Calculated properties

## spinel MnFe2O4 in Fd-3m
vdW-DF3-opt2 results
formation energy: -1.50 eV/atom
lab value: formation enthalpy = -1226.3 kJ/mol (298 K)

## rocksalt BaTe
r2SCAN meta-GGA results
volume: 44.1 Å³/atom
lab value: volume = 42.62 Å³/atom (diffraction)

## Os₄EuSb₁₂ in Im3̄, No. 204
r2SCAN+D4 results
volume: 24.0 Å³/atom

## Zn₂MoO₇Te in P2₁, No. 4
DFT (PBE) results
volume: 15.1 Å³/atom
lab value: volume = 14.14 Å³/atom (293 K, diffraction)

## LiNO₃ in R3̄c, No. 167
rev-vdW-DF2 results
lattice constant a: 4.704 Å
lattice constant c: 15.000 Å
lab value: a = 4.68, c = 15.23 Å (G0_1 type)

## orthorhombic PbCsBr₃ in Pnma, No. 62
HSE06 hybrid DFT results
formation energy: -1.43 eV/atom

## CaC2-type CeC₂
AM05 results
spin moment of Ce: 0.00 μB
lab value: ordered moment = 1.74 μB (for Ce, at 5 K, by neutron diffraction, on a powder)

## corundum-type Ta₂Mg₄O₉ in P3̄c1, No. 165
r2SCAN, corrected for spin-orbit coupling results
computed least direct gap: 4.79 eV

## rock-salt VO in Fm-3m
r2SCAN meta-GGA results
longitudinal speed of sound: 7.48 km/s
Debye temperature: 617 K
lab value: Debye temperature = 614 K

## ordered scheelite-type Mo₂FeBi₃O₁₂
B3LYP results
remark: of the electrons alone, at long wavelengths
refractive index: 2.22
birefringence: 0.113

## L12 AlNi₃
DFT (PBEsol) results
bulk modulus: 205 GPa
lab value: bulk modulus = 179.3 GPa (L1_2)

## L12 LuPt3 in Pm-3m
r2SCANh results
net magnetic moment: 0.07 μB/atom

## ZrS₃ in P2₁/m, No. 11
revPBE+D3 results
highest phonon at Γ with LO-TO splitting: 512 cm⁻¹

## FeBr₂ in P3̄m1, No. 164
HSE06+D3 results
remark: D3 may have made this false; in its own antiferromagnetic order
net magnetic moment: 0.00 μB/atom
lab value: saturation moment per atom = 1.416 μB (in a saturating field, 4.2 K, magnetization above the metamagnetic transition at 3.15 T)

## beta-GaS
r2SCAN0 results
computed band gap: 3.43 eV
lab value: band gap = 2.5 eV

## C15 Al₂Ca in Fd3̄m, No. 227
optB88-vdW results
lattice constant a: 7.977 Å
lab value: a = 8.038 Å (Cu2Mg type)